Calculations on ordered HgSe0.5Te0.5 in P-4m2, No. 115 with PET-OMAD-S (machine-learned potential) yield a VRH shear modulus G of 12.46 GPa, a Hill-averaged Young's modulus of 34.23 GPa, an elastic constant C11 of 69.54 GPa, an elastic constant C12 of 26.58 GPa, an elastic constant C13 of 39.87 GPa and an elastic constant C33 of 54.14 GPa.

Calculations on ordered In0.5Ga0.5Se in P6_3mc, No. 186 (biaxially strained by -1.5% in the (0001) plane) with PET-OMat-S+D3(BJ) (machine-learned potential) yield a cell volume per atom of 26.4 A^3/atom.

Calculations on VSn2S6 in P-3m1 with rev-vdW-DF2 yield a cell volume per atom of 21.1 A^3/atom.

Calculations on ordered Hf0.5Zr0.5GeO4 in I-4, No. 82 (biaxially strained by +0.75% in the (100) plane) with DFT-PBEsol (remark: doubtful) yield a hole conductivity effective mass (directional harmonic mean) of 1.331 m_0.

Calculations on body-centered cubic Au with EAM (force field) yield a bulk modulus B_0 of 168 GPa. Experimentally, Au (Fm-3m) has a bulk modulus of 173 GPa.

Calculations on ordered Ge0.7Si0.3 in R3m, No. 160 (pressurized to 2 GPa) with DFT-PBEsol yield an electron band mass of 0.21 m_0.

Calculations on BaPbZr2O6 in Cmcm, No. 63 with DFT (r2SCAN) yield a ρ of 7.097 g/cm³, an average nearest-neighbor distance of 2.217 Å, a lattice constant a of 8.346 Å, a b-axis length of 8.332 Å, a lattice constant c of 8.386 Å and a mean distance between the lead site and the 4 closest atoms of 2.669 Å.

With PBE+D3, we obtain for SnSSe in P6_3mc, No. 186 (remark: without LO-TO splitting) a maximum zone-center phonon frequency (no LO-TO splitting) of 313 cm⁻¹.

With PET-OMat-S (machine-learned potential), we obtain for CdZn2SeTe2 in Cm, No. 8 (biaxially strained by +2.4% in the (010) plane) an E_strain of 8.587 meV per atom and a mean in-plane stress (negative in compression) of 1.895 GPa.

With rev-vdW-DF2, we obtain for 3R-WS2 in R3m, No. 160 (pressurized to 0.5 GPa) a lattice constant a of 3.169 Å, a lattice constant c of 18.38 Å, a ρ of 7.730 g/cm³, an average nearest-neighbor distance of 2.415 Å and a shortest interatomic distance involving W of 2.415 Å. As measured, WS2 (3R, R3m) at ambient pressure has a = 3.16, c = 18.45 Å and a density of 7.73 g/cm³.

With DFT (r2SCAN), we obtain for CrMnS2 in P4/mmm, No. 123 a computed E_g of 0.00 eV.

With PBE+D3, we obtain for Li2SrGeS4 in I-42m, No. 121 (biaxially strained by +1.6% in the (001) plane) an electron band mass of 0.46 m_0.

With WC, we obtain for BaFBr in P4/nmm, No. 129 (using the SrFBr cell parameters) a computed minimum direct band gap of 4.146 eV.

With PBE+D3(BJ), we obtain for MoReS4 in Pm, No. 6 (+3% biaxial (001) strain at constant perpendicular cell length) an E_strain of 16.94 meV per atom and a mean in-plane stress (negative in compression) of 4.697 GPa.

With PET-OMat-S (machine-learned potential), we obtain for VSnS4 in Cmmm a VRH shear modulus G of 33.70 GPa, a Hill-averaged Young's modulus of 88.28 GPa, a VRH Poisson's ratio of 0.310, a polycrystalline longitudinal elastic wave velocity v_l of 5.585 km s⁻¹, a polycrystalline transverse sound velocity of 2.931 km s⁻¹ and a Debye characteristic temperature from elastic data of 353.6 K.

With DFT-PBEsol, we obtain for FeAu2Ni4 in R-3m, No. 166 a density of states N(E) averaged over approximately E_F ± 0.2 eV of 1.457 states/eV per atom, a near-E_F spin polarization of -75.27 % and a highest spin magnetic moment among all atomic sites of 2.820 Bohr magnetons.

With DFT (LDA), we obtain for RbZn2Al2 in I4/mmm, No. 139 (using the KZn2Al2 cell parameters) an average nearest-neighbor distance of 2.721 Å and a mean distance between the rubidium site and the 16 closest atoms of 3.427 Å.

Calculations on CsPbBr2I in P4/mmm, No. 123 with DFT-PBE yield a computed minimum direct band gap of 1.336 eV.

With DFT-PBE, we obtain for Pt4GeSi in P-6m2 a cell volume per atom of 15.6 A^3/atom.

Calculations on LuSbV2O8 in I-4m2 with PBE+U yield a lattice constant a of 7.141 Å and a lattice constant c of 6.361 Å.

With MACE-MPA-0+D3(BJ) (machine-learned potential), we obtain for Ga3Sc2AlPN5 in P3 (+4.5% biaxial strain in the (11-20) plane) an E_strain of 30.68 meV per atom and a mean in-plane stress (negative in compression) of 8.130 GPa.

With PET-OMAD-S (machine-learned potential), we obtain for CuSbSe2 in P3m1, No. 156 a cell volume per atom of 24.8 A^3/atom.

Calculations on ordered W0.25Mo0.75Te2 in P-6m2, No. 187 with HSE06@PBE yield a computed minimum direct band gap of 1.320 eV.

Calculations on PbMnSiO4 in Pnma, No. 62 with PBE+U yield a lattice constant a of 11.80 Å, a b-axis length of 6.955 Å and a lattice constant c of 4.999 Å.